First-principles data

Q: What does PBEsol give for SiGeN2O (No. 4)?
A: The mean atomic volume is 12.9 Å^3/atom.

Task: estimate the PBEsol result for Ti3TaAl8 (No. 44) (ε_biax = +2% in the (010) plane).
Answer: D(E) averaged from about 0.4 eV below to about 0.4 eV above EF 0.491 states/eV per atom, E(ε) − E(0) 8.663 meV per atom and mean in-plane stress σ∥ (positive = tensile) 4.376 GPa

Task: estimate the PBE result for ordered Mg0.25Hg0.25Zn0.5S (No. 156) (remark: without LO-TO splitting).
Answer: highest-frequency Γ mode without LO–TO splitting 368 1/cm

Q: What does PBE give for SrAl3Ga (No. 22)?
A: The a-axis length is 6.335 Å, the unit cell dimension b is 6.358 Å, the length of lattice vector c is 11.10 Å, the mass per unit volume is 3.541 g/cm³ and the ⟨dNN⟩ is 2.803 Å.

Q: What does PBEsol give for AlGa3O6 (Cm) (remark: doubtful)?
A: The hole conductivity effective mass (directional harmonic mean) is 3.189 m_e.

Task: estimate the PBEsol result for FeBi (No. 63) (remark: not the ground state).
Answer: formation energy per atom 0.50 eV/atom

Task: estimate the PBE result for Hg2Zn2S3Se (P3m1) (+2.4% biaxial strain in the (11-20) plane).
Answer: E(ε) − E(0) 7.541 meV per atom and mean in-plane stress σ∥ (positive = tensile) 2.148 GPa

Task: estimate the AM05 result for B1 lithium hydride (ε_biax = -2% in the (001) plane).
Answer: theoretical direct gap Eg,dir 2.674 eV

Q: What does PBE+D3 give for PbHg6Te7 (No. 160)?
A: The theoretical band gap Eg is 0.00 eV.

Task: estimate the PBE result for NdNi2Sb2 (P4/nmm).
Answer: formation energy per atom -0.64 eV/atom

Task: estimate the PBE result for Cs2AgScCl6 (No. 225).
Answer: static εr 11.8

Task: estimate the rev-vdW-DF2 result for Pb2SSe (P4mm).
Answer: mass per unit volume 7.794 g/cm³, ⟨dNN⟩ 2.982 Å, a-axis length 4.285 Å, length of lattice vector c 6.098 Å and ⟨d⟩ from the Pb site to its 3 NNs 3.014 Å

Q: What does LDA give for Sb2S3 (antimony sulfide) (No. 166)?
A: The mean atomic volume is 22.6 Å^3/atom.
Experimentally, Sb2S3 (Pnma) has a volume of 24.37 Å³/atom (diffraction).

Task: estimate the HSE06 result for TaTiO4 (No. 65).
Answer: maximum local spin moment 0.785 Bohr magnetons

Q: What does PBE give for HfTiNbN3 (I4mm) (+1% uniaxial strain along [110])?
A: The D(E) averaged from about 0.2 eV below to about 0.2 eV above EF is 0.388 states/eV per atom.

Task: estimate the WC result for C54 TiSi2 (Fddd) (+2% biaxial strain in the (001) plane, other dimensions held).
Answer: D(E) averaged from about 0.2 eV below to about 0.2 eV above EF 0.358 states/eV per atom

Task: estimate the MACE-MPA-0 (machine-learned potential) result for RuNiCuAl2 (No. 107).
Answer: B0 150 GPa

Q: What does PBE give for ordered Sn0.25Si0.75C (No. 38) (uniaxial strain ε = +1.5% along [001])?
A: The maximum first-shell Si–neighbour separation r_max is 2.009 Å and the average strain perpendicular to the loading direction is -0.381 %.

Q: What does PBEsol+D3(BJ) give for CaCd2As2 (No. 164)?
A: The lowest q = 0 optical phonon frequency ν_opt (minus sign if imaginary) is 68.37 1/cm.

Q: What does PBEsol give for NiAs-type PtSn (No. 194) (uniaxial strain ε = -1% along [11-20])?
A: The D(E) averaged from about 0.2 eV below to about 0.2 eV above EF is 0.366 states/eV per atom, the ⟨vF⟩ is 9.688 10⁵ m/s, the E(ε) − E(0) is 0.448 meV per atom and the σ (uniaxial, tension positive) is -0.776 GPa.

Q: What does r²SCAN give for CdIn2GeO6 (No. 187) (at the lattice parameters of CuIn2GeO6)?
A: The D(E) averaged from about 0.2 eV below to about 0.2 eV above EF is 0.064 states/eV per atom.

Q: What does PBEsol give for B2 NiAl (Pm-3m) (-1.6% biaxial strain in the (111) plane)?
A: The a-axis length is 2.841 Å, the mass per unit volume is 6.206 g/cm³, the ⟨dNN⟩ is 2.447 Å, the shortest Al nearest-neighbour distance is 2.447 Å, the maximum first-shell Al–neighbour separation r_max is 2.502 Å and the out-of-plane strain normal to (111) is 0.908 %.
When unstrained NiAl (B2, Pm-3m) is measured, the density is 5.9 g/cm³ (approximate). When unstrained NiAl (Pm-3m) is measured, a = 2.88 Å.

Q: What does PET-OMat-S+D3(BJ) (machine-learned potential) give for ordered InTe0.25Se0.25S0.5 (No. 156)?
A: The formation energy per atom is -0.47 eV/atom.

Q: What does revPBE give for NiS (nickel monosulfide) (No. 225) (+1% (001) biaxial strain, out-of-plane dimension fixed)?
A: The density of states at the Fermi level is 0.757 states/eV per atom, the ⟨vF⟩ is 6.200 10⁵ m/s, the E(ε) − E(0) is 2.475 meV per atom and the mean in-plane stress σ∥ (positive = tensile) is 2.591 GPa.

Q: What does PBEsol give for Hf2ZrC3 (No. 12)?
A: The theoretical band gap Eg is 0.00 eV.

Task: estimate the PET-OMAD-S+D3(BJ) (machine-learned potential) result for ordered WS0.75Se1.25 (No. 156) (ordering with P3m1 symmetry, 10% of pairs unlike).
Answer: mean atomic volume 17.9 Å^3/atom

Task: estimate the PBE result for alpha-quartz germania (No. 154) (remark: without LO-TO splitting).
Answer: highest-frequency Γ mode without LO–TO splitting 882 1/cm
As measured, it has a highest zone-centre phonon of 960 cm⁻¹ (Raman).

Q: What does PBE give for V10NiSnSb4 (No. 97)?
A: The net magnetization is 0.00 Bohr magnetons per atom.

Task: estimate the LDA result for Au2HgPb (No. 187) (at 0.5 GPa) (remark: doubtful).
Answer: length of lattice vector c 16.57 Å

Q: What does PW91 give for GeCSi2O8 (No. 5)?
A: The formation energy per atom is -1.87 eV/atom.

Q: What does PBE+D3(BJ) give for PbSnAs2 (No. 160)?
A: The mean atomic volume is 33.7 Å^3/atom.

Task: estimate the TPSS result for B2 PtAl (Pm-3m).
Answer: formation energy per atom -0.93 eV/atom
In the lab, PtAl (P213) shows a formation enthalpy of -1.04 eV/atom (298 K).